Simulation summary

Calculations on CuGe₂MnSr (space group I-4m2) with MACE-MPA-0 (machine-learned potential) yield a V/N of 20 Å^3/atom.
With CHGNet 0.3.0 (machine-learned potential), we obtain for Cd₂Ge₃O₈ (space group C2/m) (-2.4% uniaxial strain parallel to [100]) a V/N of 12 Å^3/atom.
With LDA, we obtain for Sc2Zn2O5 (space group P-3m1) a V/N of 11 Å^3/atom.
Calculations on Se₈Ta₃W (space group P-6m2) with LDA yield a V/N of 21 Å^3/atom.
With PET-OMat-S (machine-learned potential), we obtain for Rh2ZnAuBi8 (space group I4/mmm) a V/N of 27 Å^3/atom.
With SevenNet-0 (machine-learned potential), we obtain for CuIn₆Ni₂Pd (space group Pm) a V/N of 19 Å^3/atom.
With PET-OMat-S+D3(BJ) (machine-learned potential), we obtain for Cd₃MgS₂Te₂ (space group Pmm2) a V/N of 29 Å^3/atom.
Calculations on Se₃Zr (space group Cmcm) (at p = 3 GPa) with rev-vdW-DF2 yield a V/N of 22 Å^3/atom. When Se3Zr (P21/m) at ambient pressure is measured, the volume is 23.74 Å³/atom (diffraction).
Calculations on PtRu₂W (space group Amm2) ((001)-plane biaxial strain: -2%) with PET-OMat-S (machine-learned potential) yield a V/N of 14 Å^3/atom.
Calculations on HfNb₄Se₇Te₃ (space group P3m1) with rev-vdW-DF2 yield a V/N of 24 Å^3/atom.
Calculations on Ag₄BiPb (space group F-43m) with TM yield a V/N of 21 Å^3/atom.
With r2SCAN+rVV10, we obtain for Cu₂Ta₃ (space group I4/mmm) a V/N of 15 Å^3/atom.
Calculations on In₆SeSn₃Te₁₁ (space group Cm) with r2SCAN+rVV10 yield a V/N of 31 Å^3/atom.
Calculations on AgCu₄Ir₃ (space group Cm) ((001)-plane biaxial strain: -1%) with PBEsol yield a V/N of 13 Å^3/atom.
Calculations on AgAu₄La₂Sn₃ (space group P-4m2) with HSE06 yield a V/N of 24 Å^3/atom.
Calculations on PuSi (space group Pm-3m) with GAM yield a V/N of 20 Å^3/atom. Experimentally, PuSi (Pnma) has a volume of 21.85 Å³/atom (diffraction).
With PBEsol, we obtain for Co₃Ni₄RuSi₄ (space group P-1) ((100)-plane biaxial strain: -2%) a V/N of 11 Å^3/atom.
With r2SCAN+D3(BJ), we obtain for Hf₄S₃Se₇Sn (space group P3m1) a V/N of 24 Å^3/atom.
Calculations on CCrMoN (space group P3m1) ((0001)-plane biaxial strain: -2%) with SevenNet-l3i5 (machine-learned potential) yield a V/N of 9 Å^3/atom.
Calculations on S₃SnSr (space group Pm-3m) with vdW-DF2 yield a V/N of 29 Å^3/atom.
Calculations on Au4Ga3Bi3 (space group P3m1) with HISS yield a V/N of 23 Å^3/atom.
With PBEsol, we obtain for Fe5B2Si (space group I4/mcm) (+1.6% uniaxial strain along [100]) a V/N of 9 Å^3/atom.
With PET-OMAD-S (machine-learned potential), we obtain for Ta₃W₁₃ (space group Amm2) a V/N of 16 Å^3/atom.
With rev-vdW-DF2, we obtain for Cl₄Nb (space group C2/m) a V/N of 24 Å^3/atom. In experiments on Cl4Nb (C2/m), the volume is 24.57 Å³/atom (diffraction).